DFT results

Formula & Symmetry & System & measured & Method & Remark & Result \\
\hline
Ba2Ca2Zn2AsPBi2 & Cm & at 1.5 GPa & - & DFT-r2SCAN & - & calculated minimum vertical band gap 0.578 eV \\
Pb5SnSe6 & P-3m1 & - & - & B3LYP & - & calculated band gap 1.05 eV \\
orthorhombic Nb4Mn3Fe & Pmmm & - & - & DFT-PBEsol & - & net spin moment 0.08 μ_B/atom \\
monoclinic V3HfSSe7 & Cm & - & - & DFT-HSE06 & doubtful: it includes the strain energy of another functional's geometry & formation energy from the elements -1.04 eV/atom \\
C20F18 & C2 & - & - & HSE06+D3 & - & V/N 11.6 Å3/atom \\
GeSe & F-43m & - & GeSe (Pnma): formation enthalpy = -50.3 kJ/mol (298.15 K) & DFT-HSE06 & doubtful: it includes the strain energy of another functional's geometry & formation energy from the elements 0.13 eV/atom \\
tetragonal barium tungstate & - & +6.75% [001]/[110] shear strain & - & PET-MAD-S 1.6 (machine-learned potential) & - & E_strain 6.325 meV per atom; shear stress component 1.774 GPa \\
trigonal GeSi10C5 & P3m1 & - & - & DFT-PBEsol & - & V/N 14.3 Å3/atom \\
tetragonal lanthanum arsenate (LaAsO4) & I4_1/amd & - & - & MACE-MPA-0 (machine-learned potential) & - & bulk modulus K 110 GPa \\
CuZnInSe3 & Cm & - & - & DFT-r2SCAN & - & frequency of the lowest Γ-point optical mode (negative values denote imaginary frequencies) 53.14 1/cm \\
cubic lanthanum phosphide (LaP) & Fm-3m & constrained to the AmP lattice & - & DFT-PBEsol & - & DOS near EF (about ±0.2 eV) 0.163 states/eV per atom; average vF 3.827 10⁵ m/s \\
orthorhombic Cs2CdSnTeSe3 & Cmc2_1 & - & - & DFT-HSE06 & - & crystallographic density Dx 4.929 g/cm^3; mean NN distance 2.876 angstrom; a-axis lattice constant 12.76 angstrom; lattice constant b 12.46 angstrom; unit cell dimension c 7.307 angstrom \\
orthorhombic Ga4AlAs3Sb2 & Imm2 & under an applied pressure of 0.5 GPa & - & DFT-HSE06 & - & calculated minimum vertical band gap 1.011 eV \\
tetragonal Ba4CuAuBi2 & P4/mmm & - & - & DFT-r2SCAN & - & effective mass of electrons 0.16 m_e \\
monoclinic C6H9AlF3NO & P2_1/c & - & - & DFT (LDA) & doubtful & mh* (harmonic average over directions) 3.792 m_e \\
cubic TiFePb2O6 & Fm-3m & - & - & HSEsol & - & largest single-site spin moment (m_max) 1.725 μ_B \\
tetragonal RhTi4Al5 & P4/mmm & - & - & DFT-HSE06 & - & elastic constant C33 180.7 GPa; elastic constant C44 122.1 GPa; Voigt-Reuss-Hill Poisson ratio ν_VRH 0.245; polycrystalline longitudinal elastic wave velocity vl 7.228 km/s; isotropic aggregate VS 4.200 km/s; ΘD (elastic) 556.0 K \\
monoclinic BaAsTe2F & C2/m & - & - & PET-MAD-S 1.6+D3(BJ) (machine-learned potential) & doubtful: it relaxed to a cell whose proportions differ from the given one's by over 8% & frequency of the lowest Γ-point optical mode (negative values denote imaginary frequencies) -74.46 1/cm \\
ScBiO4 & Cmmm & - & - & WC & - & calculated minimum vertical band gap 0.361 eV \\
cubic TiRuAl2 & F-43m & biaxial ε∥ = +1.5%, (111) plane & - & GW (G0W0@HSE06) & - & calculated band gap 0.45 eV \\
trigonal Al2B6N5P3 & P3m1 & -1% axial strain in the [1-100] direction & - & GFN1-xTB (tight binding) & - & V/N 9.6 Å3/atom \\
LiHg2TlO4 & I-42m & - & - & SevenNet-0+D3(BJ) (machine-learned potential) & - & frequency of the lowest Γ-point optical mode (negative values denote imaginary frequencies) 37.00 1/cm \\
Rb2GeSb2 & Ibam & - & - & DFT-HSE06 & - & formation energy from the elements -0.36 eV/atom \\
zinc-blende magnesium selenide & - & +1.12% [001]/[110] shear strain & - & DFT-r2SCAN & - & effective mass of electrons 0.21 m_e \\
AgCd2GaTe4 & I-42m & - & - & MACE-MPA-0 (machine-learned potential) & - & bulk modulus K 34 GPa \\
orthorhombic Ge5C & Fmmm & - & - & DFT-PBEsol & - & formation energy from the elements 0.56 eV/atom \\
monoclinic benzene (C6H6) & P21/c & at 1 GPa & C6H6 (P21/c) at ambient pressure: volume = 9.30 Å³/atom (298 K, diffraction) & PET-OMAD-S+D3(BJ) (machine-learned potential) & - & V/N 8.1 Å3/atom \\
trigonal ordered Zr0.75Ti0.25As & P3m1 & under an applied pressure of 2.5 GPa & - & DFT-r2SCAN & - & V/N 19.3 Å3/atom \\
tetragonal YHf2Al4 & I4/mmm & biaxial ε∥ = +0.8%, (001) plane & - & DFT-r2SCAN & doubtful: the average over energy may be far from the value at the Fermi level itself, and can even change the other way & DOS near EF (about ±0.2 eV) 0.703 states/eV per atom \\
orthorhombic AuCu4Mg3Zn & Fmm2 & - & - & HISS & - & calculated band gap 0.00 eV \\
tetragonal carbon ditelluride (CTe2) & P4_2/mnm & - & - & SevenNet-0+D3(BJ) (machine-learned potential) & - & formation energy from the elements 1.42 eV/atom \\
monoclinic C6H4N2Se & P2_1/c & under an applied pressure of 1.5 GPa & - & DFT (LDA) & doubtful & effective mass of electrons 2.56 m_e \\